Computed values

According to DFT-PBEsol, GaAlPAs [Pmm2] (-0.8% uniaxial strain along [010]) has an orientationally averaged effective hole mass (harmonic average) of 0.216 m_0, an E(ε) − E(0) of 0.546 meV per atom and a tension-positive uniaxial stress of -0.976 GPa.
At the GLLB-SC level, ordered Cd0.75Zn0.25Te [Pm, no. 6] shows an orientationally averaged effective hole mass (harmonic average) of 0.262 m_0.
At the DFT-PBEsol level, ordered PtSSe0.25Te0.75 [R3m, no. 160] shows an orientationally averaged effective hole mass (harmonic average) of 1.393 m_0.
At the PBE+D3(BJ) level, high quartz (silicon dioxide) (remark: doubtful) shows an orientationally averaged effective hole mass (harmonic average) of 2.761 m_0.
According to rev-vdW-DF2, CdPbO2 [P4mm, no. 99] (at 3 GPa) has an orientationally averaged effective hole mass (harmonic average) of 0.469 m_0.
According to DFT-PBE, rock-salt potassium fluoride (at 10 GPa) (remark: doubtful) has an orientationally averaged effective hole mass (harmonic average) of 2.592 m_0.
At the r2SCAN+rVV10 level, Sc2In2AlN5 [R3m] shows an orientationally averaged effective hole mass (harmonic average) of 0.577 m_0.
According to DFT-r2SCAN, TlBr [Cmcm] has an orientationally averaged effective hole mass (harmonic average) of 0.475 m_0 and a melting point of 507.0 K. Experiment gives TlBr (Pm-3m) a melting point of 733 K. Experiment gives TlBr (cubic, Pm-3m) a hole mass of 0.7 m_e (polaron).
At the DFT-PBE level, Sr2ZrSnO6 [I4/m] (remark: doubtful) shows an orientationally averaged effective hole mass (harmonic average) of 2.303 m_0.
According to SCAN, ordered ZnGa0.5Al1.5O4 [Cm, no. 8] (+2.4% biaxial strain in the (100) plane) (remark: doubtful) has an orientationally averaged effective hole mass (harmonic average) of 1.534 m_0.
According to DFT-r2SCAN, AuScF4 [Cmmm, no. 65] (remark: doubtful) has an orientationally averaged effective hole mass (harmonic average) of 2.322 m_0.
At the DFT-r2SCAN level, PbCl2 (lead(II) chloride) [P42/mnm, no. 136] shows an orientationally averaged effective hole mass (harmonic average) of 1.281 m_0.
According to DFT-PBEsol, Sc2In2Al3N7 [Cm, no. 8] (-1.5% biaxial strain in the (001) plane) (remark: doubtful: the cells may differ in a second way, such as a distortion that only some of them made, so their differences needn't come from the stated change) has an orientationally averaged effective hole mass (harmonic average) of 0.723 m_0, an E(ε) − E(0) of 4.374 meV per atom and an average of the two in-plane principal stresses (tension taken as positive) of -1.957 GPa.
At the r2SCAN+rVV10 level, ordered Ge0.1Si0.9 [R3m, no. 160] shows an orientationally averaged effective hole mass (harmonic average) of 0.212 m_0.
According to DFT-r2SCAN, ordered Ba0.5Sr0.5TiO3 [Amm2, no. 38] (remark: doubtful) has an orientationally averaged effective hole mass (harmonic average) of 1.169 m_0.
At the DFT-PBE level, BaTi2O5 (barium dititanate) [C2/m, no. 12] (+3% biaxial strain in the (001) plane) shows an orientationally averaged effective hole mass (harmonic average) of 2.727 m_0, an E(ε) − E(0) of 15.01 meV per atom and an average of the two in-plane principal stresses (tension taken as positive) of 6.143 GPa.
At the DFT (LDA) level, alpha-cesium lead tribromide (+1.5% biaxial strain in the (001) plane) shows an orientationally averaged effective hole mass (harmonic average) of 0.120 m_0 and an average of the two in-plane principal stresses (tension taken as positive) of 0.921 GPa. Measurements on unstrained CsPbBr3 (Pnma) find a hole mass of 0.26 m_e (angle-resolved photoelectron spectroscopy).
At the DFT (LDA) level, Ga5B2N7 [R3m, no. 160] shows an orientationally averaged effective hole mass (harmonic average) of 0.494 m_0.
At the GFN1-xTB (tight binding) level, ordered MoS0.25Se1.75 [P3m1, no. 156] (+1% biaxial strain in the (0001) plane, other dimensions held) (remark: doubtful: it relaxed to a cell whose proportions differ from the given one's by over 8%) shows an orientationally averaged effective hole mass (harmonic average) of 1.416 m_0, an E(ε) − E(0) of 1.987 meV per atom and an average of the two in-plane principal stresses (tension taken as positive) of 1.551 GPa.
At the PBE+D3(BJ) level, In2GaAlSe6 [Cm] shows an orientationally averaged effective hole mass (harmonic average) of 0.584 m_0.
According to DFT (LDA), Pb3Zn3S5Se [P3m1, no. 156] (on the lattice of Hg3Zn3S5Se) has an orientationally averaged effective hole mass (harmonic average) of 0.811 m_0.
At the DFT (LDA) level, marcasite-type osmium diantimonide (+2% uniaxial strain along [100]) (remark: doubtful: the gap is so narrow that the bands may be inverted) shows an orientationally averaged effective hole mass (harmonic average) of 0.415 m_0.
According to DFT-r2SCAN, TaNbO5 [Pm, no. 6] (-2% biaxial strain in the (001) plane) (remark: doubtful) has an orientationally averaged effective hole mass (harmonic average) of 2.232 m_0.
At the DFT-r2SCAN level, ordered Sc0.5Al0.5N [R-3m, no. 166] shows an orientationally averaged effective hole mass (harmonic average) of 0.479 m_0.
At the DFT (LDA) level, Al7P2As5 [R3m] (+0.5% biaxial strain in the (0001) plane) shows an orientationally averaged effective hole mass (harmonic average) of 0.252 m_0.
According to DFT-PBE, Pb2LaNbO6 [Fm-3m, no. 225] has an orientationally averaged effective hole mass (harmonic average) of 0.537 m_0.
At the DFT-PBEsol level, κ-aluminum oxide (-2% biaxial strain in the (001) plane) shows an orientationally averaged effective hole mass (harmonic average) of 2.399 m_0, an E(ε) − E(0) of 9.907 meV per atom and an average of the two in-plane principal stresses (tension taken as positive) of -8.925 GPa.
At the optB86b-vdW level, a 2D sheet of ordered In0.5Ga0.5S (-1% biaxial strain in its plane) (remark: doubtful) shows an orientationally averaged effective hole mass (harmonic average) of 3.181 m_0.
At the DFT-PBEsol level, ordered Sn0.5Si0.5C [R3m, no. 160] shows an orientationally averaged effective hole mass (harmonic average) of 0.402 m_0, a modulus of rigidity (Hill average) of 117.1 GPa, an E_Hill of 285.5 GPa, an elastic stiffness c11 of 342.5 GPa and an elastic stiffness c12 of 88.78 GPa.
At the revPBE level, SnS2 (tin(IV) sulfide) [I-42d, no. 122] (+1.2% shear strain between [001] and [110]) shows an orientationally averaged effective hole mass (harmonic average) of 0.509 m_0.
At the DFT-r2SCAN level, Sc3InAlN5 [Cm] shows an orientationally averaged effective hole mass (harmonic average) of 0.534 m_0.
According to DFT (LDA), a sheet of MoTe2 (-0.8% uniaxial strain in its plane, at right angles to a shortest lattice vector) has an orientationally averaged effective hole mass (harmonic average) of 0.667 m_0, an E(ε) − E(0) of 0.641 meV per atom and a uniaxial membrane stress (negative in compression) of -0.727 N/m.